DFT results

Sr2SeF2 (I4/mmm) by GGA-PBEsol => cell volume per atom 20.2 A^3/atom
WC-type ruthenium monoboride, biaxial ε_∥ = -2%, (10-10) plane by PET-OMAD-S (machine-learned potential) => cell volume per atom 9.7 A^3/atom
SrTlGaP2 (C2/m) by r²SCAN => cell volume per atom 25.0 A^3/atom
Cs3TaSe2Po2 (Fmm2) by revM06 => cell volume per atom 46.0 A^3/atom
HfV4W (F-43m) by GGA-PBEsol => cell volume per atom 14.7 A^3/atom
Nb3W2 (I4/mmm) by PET-OMat-S (machine-learned potential) => cell volume per atom 17.3 A^3/atom
BN (boron nitride) (P-6m2), under uniaxial strain of -1.5% in the [1-100] direction by r2SCAN+rVV10 => cell volume per atom 8.7 A^3/atom; vs lab value: unstrained BN (F-43m): volume = 5.91 Å³/atom (diffraction)
Ga3AlNAs3 (Amm2) by HSE => cell volume per atom 19.7 A^3/atom
In4BiSb2Se (I-42m), biaxial ε_∥ = +2%, (100) plane by r²SCAN => cell volume per atom 36.4 A^3/atom
Al3N2P (I-4m2) by GGA-PBEsol => cell volume per atom 13.2 A^3/atom
AuCuGa (P3m1) by r2SCAN-L => cell volume per atom 15.4 A^3/atom
HfTi3Ga4Sb4 (I4mm) by GGA-PBEsol => cell volume per atom 19.2 A^3/atom